First-principles data

[RPBE] hcp Rh (P63/mmc), (10-11) surface, 10.3 Å film: WF = 4.97 eV; vs measured: Rh (Fm-3m): work function = 4.6 eV (photoelectric)
[vdW-DF-C09] orthorhombic Sc3RuIr2P3 (Amm2, No. 38), As_P defect (next to 4 Ir, 2 Ru and 3 Sc), 8.33% As: DOS within ~0.4 eV of E_F = 0.458 states/eV per atom
[SevenNet-0 (machine-learned potential)] Zr4CN3 (C2/m): Voigt–Reuss–Hill shear modulus = 111.9 GPa, E_Hill = 290.3 GPa, Poisson's ratio (Hill) = 0.297, isotropic aggregate V_P = 7.468 km s⁻¹, transverse wave speed c_T in a polycrystalline solid = 4.014 km s⁻¹, Debye temperature (elastic) = 574.6 K
[DFT (PBEsol)] tetragonal diindium pentatelluride (In2Te5) (I4/m, No. 87): a-axis lattice constant = 7.985 angstrom, cell length c = 7.292 angstrom, calculated density = 6.197 g/cc, nearest-neighbor distance averaged over all atoms = 2.856 angstrom, minimum interatomic distance = 2.829 angstrom
[DFT-LDA] matlockite-type SrFI, 2D sheet, 1 layer (remark: doubtful): reciprocal of the direction-averaged inverse hole effective mass = 0.784 m_0
[DFT (PBEsol)] tetragonal HfTaO4(101) surface (P4/mmm, No. 123), 8.6 Å film: surface energy per unit area = 1.08 J m⁻²
[vdW-DF2] rock-salt FNa (Fm-3m), Co substitutional on Na, substituted fraction x = 1/16 (remark: doubtful: it includes the strain energy of another functional's geometry): ΔE_sub = 4.51 eV
[DFT (PBEsol)] GeSi2 (C2/m), (100) surface, 11.7 Å film, hydrogen-capped: ionization potential (IP) = 4.53 eV
[PET-OMat-S (machine-learned potential)] tetragonal Fe2PtPd (P4/mmm, No. 123): volume per atom = 13.9 Å^3/atom
[rev-vdW-DF2] rhombohedral SnBiSbTe4 (R3m, No. 160), 2D sheet, 1 layer: nearest-neighbor distance averaged over all atoms = 3.092 angstrom, thickness d from the bottommost to the topmost atom = 11.24 angstrom, a-axis lattice constant = 4.376 angstrom
[DFT (PBEsol)] beta-copper(I) tetraiodomercurate(II), (101) surface plane, 5.6 Å film: ionization potential (IP) = 5.37 eV
[EAM (force field)] D023 zirconium trialuminide: volume per atom = 18.5 Å^3/atom; vs measured: volume = 17.34 Å³/atom (diffraction)
[DFT-LDA] YScAlN3 (P3m1), (11-20) surface, 4.8 Å film: electron affinity = 3.17 eV
[PET-MAD-S 1.6 (machine-learned potential)] Ga5PN3As (Cm): ΔH_f = -0.36 eV per atom
[DFT (PBE)] tetragonal barium titanate (BaTiO3) (P4mm, No. 99), F_O defect (5-fold site), under -2.4% of biaxial strain in the (001) plane, 1 in 18: a-axis lattice constant = 3.900 angstrom, cell length c = 4.253 angstrom, avg. dopant–NN distance = 2.354 angstrom, relative change in mean atomic volume = -5.255 %
[r2SCAN meta-GGA] orthorhombic InGaSb2(100) surface (Pmn2_1, No. 31), 6.7 Å film: surface energy per unit area = 0.50 J m⁻²